Simulation summary

DFT-r2SCAN predicts that VCsTe3 [C2221, orthorhombic] (on the lattice of CsVSe3) has an average nearest-neighbour interatomic distance of 2.727 Å and a mean radius of the first coordination shell around the tellurium site of 2.557 Å.
DFT-r2SCAN predicts that ZnMg3O4 [Pmmm, orthorhombic] (-2.4% biaxial strain in the (001) plane) has a calculated E_gap of 3.91 eV.
evGW0@r2SCAN predicts that Ga2AgCuO4 [P2/m, monoclinic] has a calculated E_gap of 2.01 eV.
DFT (LDA) predicts that TiSiO4 [I-4, tetragonal] (+3% biaxial strain in the (001) plane) has an E_strain of 9.384 meV atom⁻¹ and a ⟨σ∥⟩ (tension positive) of 2.563 GPa.
DFT-PBEsol gives PtCo5 [Cmmm, orthorhombic] an average DOS within approximately ±0.2 eV of the Fermi level of 1.101 states/eV per atom, a spin polarization near EF of -68.40 %, a G_Hill of 116.4 GPa, a VRH Young's modulus of 301.4 GPa, a largest single-site spin moment (m_max) of 1.719 μ_B and a ν_VRH of 0.294.
DFT-r2SCAN predicts that InYO3 [Pnma, orthorhombic] (+0.8% biaxial strain in the (010) plane) has an a-axis length of 5.854 Å, a lattice constant b of 8.030 Å, a lattice parameter c of 5.528 Å, a D_calc of 6.434 g/cm³, an average nearest-neighbour interatomic distance of 2.170 Å and a shortest In–X distance (X in the first shell) of 2.141 Å.
DFT-HSE06 predicts that AlWSeS3 [Amm2, orthorhombic] has a maximum zone-centre phonon frequency ω_max of the modelled cell of 460.8 cm^-1.
DFT-PBEsol predicts that AuMoTa2 [Fm-3m, cubic] has an average DOS within approximately ±0.2 eV of the Fermi level of 0.701 states/eV per atom and an avg. Fermi velocity vF of 4.126 10⁵ m/s.
DFT-r2SCAN gives WC-type NbN (-3% biaxial strain in the (10-10) plane, other dimensions held) an average DOS within approximately ±0.2 eV of the Fermi level of 0.097 states/eV per atom, a directionally averaged bare plasma frequency of 1.897 eV, an orientation-averaged ρλ product of 55.23 10⁻¹⁶ Ω m², an E_strain of 55.42 meV atom⁻¹ and a ⟨σ∥⟩ (tension positive) of -29.21 GPa. In the lab, NbN (Fm-3m) shows a plasma energy of 7.17 eV (film, 295 K, Drude-Lorentz fit to published optical spectra).
HSE12s gives Nb2AsP [R3m] a calculated E_gap of 0.00 eV.
DFT (LDA) gives WMnF6 [R-3, rhombohedral] (remark: doubtful: it includes the strain energy of another functional's geometry) an enthalpy of formation of -2.47 eV/atom.
DFT-PBEsol gives BiSb3O8 [C2] an average electron effective mass of 0.75 m_e.
DFT-PBEsol gives FeCo [Amm2] (remark: doubtful) an average volume per atom of 10.0 Å^3/atom. In experiments on FeCo (Pm-3m), the volume is 11.66 Å³/atom (diffraction).
DFT-r2SCAN gives Zn3Sr2 [P-3m1, trigonal] an e-ph resistivity at room temperature (I ∥ ab) of 19.43 uOhm cm, a phonon-limited electrical resistivity ρc at room temperature of 44.24 uOhm cm, an electron-phonon coupling constant λ of 0.436 and an electron MFP at room temperature of 7.141 nm.
DFT-PBEsol predicts that AuAgBa2P2 [P-6m2, hexagonal] has a calculated E_gap of 0.00 eV.
DFT-PBEsol gives TeO2 [C2] (+1.5% biaxial strain in the (100) plane) (remark: doubtful: it relaxed to a cell whose proportions differ from the given one's by over 8%; without LO-TO splitting) a highest Γ-point phonon frequency of 710 cm^-1. As measured, unstrained TeO2 (P43212) has a highest zone-centre phonon of 786 cm⁻¹ (single crystal, 85 K, Raman scattering).
HSE12s gives Ga2Al2N3P [P3m1] (+1.6% biaxial strain in the (0001) plane) an average volume per atom of 12.9 Å^3/atom.
PET-OMat-S (machine-learned potential) predicts that Mg4SSe2Te [R3m, rhombohedral] has a lowest q = 0 optical phonon frequency ν_opt (minus sign if imaginary) of 32.02 cm^-1.
DFT-PBEsol gives Zn3Mg2STe4 [R3m, rhombohedral] a bulk modulus K of 48 GPa.
DFT-PBEsol predicts that ZnHg2CdTe4 [P3m1, trigonal] has a bulk modulus K of 43 GPa.
DFT-r2SCAN gives Ag4Sr [I4/mmm, tetragonal] an average volume per atom of 22.3 Å^3/atom.
TM predicts that In3P2Sb [I-4m2] has an enthalpy of formation of -0.08 eV/atom.
DFT-PBEsol gives AgAuZr2 [P4/mmm, tetragonal] (on the lattice of Zr2AuZn) an average DOS within approximately ±0.2 eV of the Fermi level of 1.063 states/eV per atom, an avg. Fermi velocity vF of 4.370 10⁵ m/s, a directionally averaged bare plasma frequency of 6.768 eV, an ab-plane unscreened plasma frequency of 7.133 eV, a Drude ħω_p (c-axis component) of 5.972 eV and an orientation-averaged ρλ product of 6.040 10⁻¹⁶ Ω m².
PET-OMat-S+D3(BJ) (machine-learned potential) gives NbOCl2Br [C2/m, monoclinic] (at 8 GPa) (remark: without LO-TO splitting) a highest Γ-point phonon frequency of 469 cm^-1.
DFT-r2SCAN gives PoAlGaO4 [I-4m2, tetragonal] a D_calc of 4.632 g/cm³, an average nearest-neighbour interatomic distance of 1.862 Å, an a-axis length of 7.099 Å, a lattice parameter c of 5.260 Å and a mean distance between the oxygen site and the 2 closest atoms of 1.815 Å.
PET-MAD-S 1.6+D3(BJ) (machine-learned potential) predicts that MgZnSi2P4 [I-4] has a G_Hill of 44.28 GPa, a VRH Young's modulus of 112.5 GPa, an elastic stiffness c11 of 124.5 GPa, an elastic stiffness c12 of 57.51 GPa, an elastic stiffness c13 of 63.98 GPa and an elastic stiffness c33 of 113.5 GPa.
DFT-PBEsol gives HfAg [P4/nmm] a bulk modulus K of 133 GPa.
HSE12 predicts that MoSi2-type AlAu2 has an average DOS within approximately ±0.2 eV of the Fermi level of 0.199 states/eV per atom and an avg. Fermi velocity vF of 13.56 10⁵ m/s.
PET-MAD-S 1.6 (machine-learned potential) predicts that GaIn3Sb2As2 [P3m1, trigonal] has a G_Hill of 23.84 GPa, a VRH Young's modulus of 61.60 GPa, an elastic stiffness c11 of 79.43 GPa, an elastic stiffness c12 of 34.38 GPa, an elastic stiffness c13 of 28.32 GPa and an elastic stiffness c33 of 104.8 GPa.
TASK predicts that TaCuNa2S4 [I-42m, tetragonal] (remark: doubtful) has an average electron effective mass of 0.76 m_e.
LDA (VWN) gives Mo3WN2 [Pmm2] (+2% uniaxial strain along [001]) an average DOS within approximately ±0.2 eV of the Fermi level of 0.389 states/eV per atom.
DFT-HSE06 predicts that Pb2Cd2S3Se [R-3m] has an enthalpy of formation of -0.59 eV/atom.